[DFT (PBEsol)] MgScZn3 (space group Cmcm), (001) surface, 8.7 Å film: workfunction = 4.25 eV
[r²SCAN+D3(BJ)-ATM] alpha-Y2NCl3, O(Cl) (3-fold site), 1 out of 12: substitutional energy = 1.01 eV
[BEEF-vdW] Fe2Co3Pd3 (space group P-4m2), Ru(Co) (next to 2 Co, 4 Fe and 6 Pd), 1 out of 12: near-Fermi-level density of states (DOS, window half-width ≈ 0.4 eV) = 0.868 states/eV per atom, spin polarization near the Fermi level = -49.07 %, net spin magnetisation per cell = 46.16 μ_B, maximum atom-resolved spin moment = 3.010 μ_B
[BEEF-vdW] WMoRu5Ag (space group Amm2): near-Fermi-level density of states (DOS, window half-width ≈ 0.4 eV) = 0.801 states/eV per atom
[hybrid DFT (HSE06)] Ir4Pt4CuNi5 (space group P-1): theoretical VBM–CBM gap = 0.00 eV
[hybrid DFT (HSE06)] cubic perovskite CsEuF3, La(Eu), 1 out of 8 (remark: doubtful: it includes the strain energy of another functional's geometry): substitutional energy = 1.31 eV
[DFT (PBEsol)] Pd14InSb (space group P4/mmm), neutral Pd vacancy (site 2 of 5), 32-atom cell, from the pure elements: energy of formation = 1.46 eV
[MS-PBEl] Ta2Te3, neutral V(Te) (site 3 of 3) in a sheet, supercell of 30 atoms: near-Fermi-level density of states (DOS, window half-width ≈ 0.4 eV) = 0.417 states/eV per atom
[hybrid DFT (HSE06)] Tl2HgSe2 (010) surface (space group Pbam), 11.4 Å thin film: ionisation energy = 5.46 eV
[optB88-vdW] ZnO (001) surface (space group Pbca), 8.4 Å thin film: theoretical E_g (direct) = 1.492 eV [measured: bulk ZnO (P63mc): band gap = 3.37 eV (powder, 10 K, photoluminescence)]
[DFT (r2SCAN)] YInBi2, (110) thin film, approximately 9 Å thick: workfunction = 3.79 eV
[DFT (PBEsol)] Na9Li6Mg (space group R3m), close pair: d_min(Mg–Mg) = 3.133 Å
[BEEF-vdW] Co2AlSi2 (space group P-3m1): near-Fermi-level density of states (DOS, window half-width ≈ 0.4 eV) = 0.354 states/eV per atom
[r²SCAN+D3(BJ)] Cd3HgS2Te2 (11-20) surface (space group P3m1), 6.5 Å thin film (remark: doubtful: it includes the strain energy of another functional's geometry): specific surface energy = 0.34 J m⁻²
[DFT (PBEsol)] Fe2NiB2 (space group P4/mbm): near-Fermi-level density of states (DOS, window half-width ≈ 0.4 eV) = 0.806 states/eV per atom, spin polarization near the Fermi level = -15.90 %, maximum atom-resolved spin moment = 1.454 μ_B
[DFT (PBEsol)] Nb4CrFeB4 (space group P4/m): bulk modulus = 270 GPa
[hybrid DFT (HSE06)] K2S3 (100) surface (space group Cmc2_1), 3.6 Å thin film: theoretical VBM–CBM gap = 2.72 eV
[DFT (PBEsol)] hP12-WB2 (space group P63/mmc), Y substituting for W, 25% Y: near-Fermi-level density of states (DOS, window half-width ≈ 0.4 eV) = 0.263 states/eV per atom
[DFT (r2SCAN)] VRh6Ga (space group P4/mmm), Ag(Rh) (next to 8 Rh and 4 V), 1 out of 24: near-Fermi-level density of states (DOS, window half-width ≈ 0.4 eV) = 0.796 states/eV per atom
[r²SCAN+D3(BJ)] ZrS3 (space group P2_1/m), Lu(Zr), 1 out of 8: net spin magnetisation per cell = 0.990 μ_B, maximum atom-resolved spin moment = 0.089 μ_B
[DFT (LDA)] WMoS2Te2 (space group Pm), 2D slab, 2-layer: theoretical VBM–CBM gap = 0.00 eV
[hybrid DFT (HSE06)] NiSiO3 (space group C2/c), (001) surface, 7.3 Å film (remark: doubtful: the cells may differ in a second way, such as a distortion that only some of them made, so their differences needn't come from the stated change): CBM depth below vacuum = 3.85 eV
[DFT (PBEsol)] cotunnite (PbCl2) (space group Pnma), (110) facet, 5.4 Å thin film: theoretical VBM–CBM gap = 3.68 eV [measured: bulk PbCl2 (orthorhombic, Pnma): band gap = 4.86 eV (5 K, from n=1 and n=2 excitons, assumed hydrogenic, exciton series)]
[r²SCAN-L] Ti5Fe4Ga (101) surface (space group P4/mmm), 11.5 Å thin film: workfunction = 3.80 eV
[DFT (r2SCAN)] MgCoGe (space group P4/nmm), (100) surface, 13.4 Å film: near-Fermi-level density of states (DOS, window half-width ≈ 0.2 eV) = 0.726 states/eV per atom
[HSE03] Cs2MgI4 (100) surface (space group I4/mmm), 5.8 Å thin film: ionisation energy = 5.78 eV
[SevenNet-l3i5 (machine-learned potential)] LaAuZn2In (space group I-4m2): G_Hill = 17.57 GPa, VRH-averaged elastic modulus E = 48.68 GPa, C11 = 84.96 GPa, C12 = 59.79 GPa, C13 = 63.64 GPa, C33 = 96.10 GPa
[DFT (PBEsol)] In2B2As3Sb (space group Cm): formation energy per atom = 0.20 eV atom⁻¹
[DFT (PBEsol)] KLi2LuSb2 (space group P-3m1), (11-20) surface, 4.6 Å film: specific surface energy = 0.57 J m⁻²
[DFT (PBEsol)] RuNi3Si4 (space group R3), Sb substituting for Si (next to 6 Ni, 1 Ru and 6 Si), 1 in 16: substitutional energy = 2.30 eV
[hybrid DFT (HSE06)] Ca2Ir2GeSi (space group P4mm), neutral V(Ge), supercell of 24 atoms: near-Fermi-level density of states (DOS, window half-width ≈ 0.4 eV) = 0.388 states/eV per atom
[r²SCAN+D3(BJ)+SOC] NbRh5Si (space group P4/mmm), neutral N(i), vs. pure elements, 28 atoms/cell: energy of formation = 0.36 eV